BiKO2 (space group C2/c) by r2SCAN (remark: without LO-TO splitting) → ω_max(Γ) 538 cm-1
Ba3MgRu2O9 (space group P-3m1) by r2SCAN (remark: without LO-TO splitting) → ω_max(Γ) 742 cm-1
FeSiTa (space group Pnma) by r2SCAN (remark: without LO-TO splitting) → ω_max(Γ) 423 cm-1
brownmillerite-type AlMnO5Sr2 by r2SCAN+U (remark: without LO-TO splitting) → ω_max(Γ) 813 cm-1
NbO8P2Sr (space group C2/m) by r2SCAN (remark: has imaginary modes; without LO-TO splitting) → ω_max(Γ) 1196 cm-1
Ag3CrF7 (space group Cm) by r2SCAN+U (remark: without LO-TO splitting) → ω_max(Γ) 510 cm-1
Sr2NF (space group R-3m) by r2SCAN (remark: without LO-TO splitting) → ω_max(Γ) 431 cm-1
KV(SO4)2 (space group R-3) by r2SCAN+U (remark: without LO-TO splitting) → ω_max(Γ) 1284 cm-1
AsBeNa (space group P63/mmc) by r2SCAN (remark: without LO-TO splitting) → ω_max(Γ) 582 cm-1
LiS6Ti3 (space group P-3m1) by r2SCAN+rVV10 (remark: without LO-TO splitting) → ω_max(Γ) 432 cm-1
gallium telluride (space group C2/m) by r2SCAN+rVV10 (remark: has imaginary modes; without LO-TO splitting) → ω_max(Γ) 286 cm-1 [lab value: GaTe (monoclinic, C2/m): highest zone-centre phonon = 283.8 cm⁻¹ (angle-resolved polarized Raman)]
gallium(II) sulfide (space group R3m) by r2SCAN+rVV10 (remark: without LO-TO splitting) → ω_max(Γ) 366 cm-1 [lab value: GaS (3-layer polytype, R3m): highest zone-centre phonon = 358.7 cm⁻¹ (nanostructure, Raman)]
AlCr2InO6 (space group R3) by r2SCAN+U (remark: without LO-TO splitting) → ω_max(Γ) 677 cm-1
barium nickel tantalate (space group P-3m1) by r2SCAN+U (remark: without LO-TO splitting) → ω_max(Γ) 813 cm-1
calcium metaniobate (space group Pbcn) by r2SCAN (remark: without LO-TO splitting) → ω_max(Γ) 907 cm-1 [lab value: highest zone-centre phonon = 904 cm⁻¹ (powder, FT-Raman at room temperature)]
AgS2Te (space group Pmn21) by r2SCAN+rVV10 (remark: has imaginary modes; without LO-TO splitting) → ω_max(Γ) 386 cm-1